{"compound": "BaPbZr₂O₆", "space_group": "Pmm2, No. 25", "system": "uniaxial strain ∥ [001]: +0.8%", "method": "DFT (PBE)", "remark": "doubtful", "harmonic average of the effective mass of holes over crystal directions [m₀]": 1.764}
{"compound": "CrTiCN", "space_group": "Cm, No. 8", "method": "LAK", "average DOS within approximately ±0.4 eV of the Fermi level [states/eV per atom]": 0.095, "largest atomic spin magnetic moment [μB]": 2.580}
{"compound": "Co2Ag2In3Al3", "space_group": "Pm", "method": "PET-OMat-S (machine-learned potential)", "heat of formation [eV atom⁻¹]": -0.1}
{"compound": "SrN₂ (strontium pernitride)", "space_group": "I4/mmm, No. 139", "method": "rev-vdW-DF2", "average DOS within approximately ±0.2 eV of the Fermi level [states/eV per atom]": 0.499, "average Fermi velocity [10⁵ m/s]": 5.239}
{"compound": "Cd₂ZnSeTe₂", "space_group": "P3m1, No. 156", "method": "PET-OMAD-S (machine-learned potential)", "polycrystalline shear modulus in the Voigt-Reuss-Hill approximation [GPa]": 16.25, "E_Hill [GPa]": 43.55, "elastic tensor component C11 [GPa]": 68.25, "elastic tensor component C12 [GPa]": 32.84, "elastic tensor component C13 [GPa]": 30.95, "elastic tensor component C33 [GPa]": 82.69}
{"compound": "Sr₃MgNi₄O₈", "space_group": "Pmmm, No. 47", "method": "PBE+U", "heat of formation [eV atom⁻¹]": -1.9}
{"compound": "Ga₅AlN₄P₂", "space_group": "P3m1, No. 156", "system": "(0001) biaxial strain, ε = -1.5%", "method": "DFT (PBE)", "average DOS within approximately ±0.4 eV of the Fermi level [states/eV per atom]": 0.076, "total energy per atom referenced to zero strain [meV per atom]": 5.514, "mean in-plane normal stress in the tension-positive convention [GPa]": -4.004}
{"compound": "Cs₂MoNaF₆", "space_group": "Fm3̄m, No. 225", "method": "DFT (PBEsol)", "largest atomic spin magnetic moment [μB]": 2.510}
{"compound": "TiMnS4", "space_group": "P21/c", "method": "PW91", "calculated bandgap energy [eV]": 0.0}
{"compound": "HfWCSi", "space_group": "R3m, No. 160", "system": "uniaxial strain ∥ [11̄00]: +2%", "method": "DFT (PBEsol)", "mean strain normal to the load axis [%]": -0.652}
{"compound": "GaBN2", "space_group": "P-62m", "method": "r²SCAN+rVV10", "unit-cell edge length a [Å]": 4.928, "c-axis lattice parameter [Å]": 6.406, "ρ_calc [g/cm³]": 4.014, "mean NN distance [Å]": 1.559}
{"compound": "cubic strontium titanium trioxide", "space_group": "Pm3̄m, No. 221", "method": "r²SCAN0", "calculated minimum direct band gap [eV]": 4.645, "expt.": "smallest direct gap 3.75 eV (perovskite, ellipsometry)"}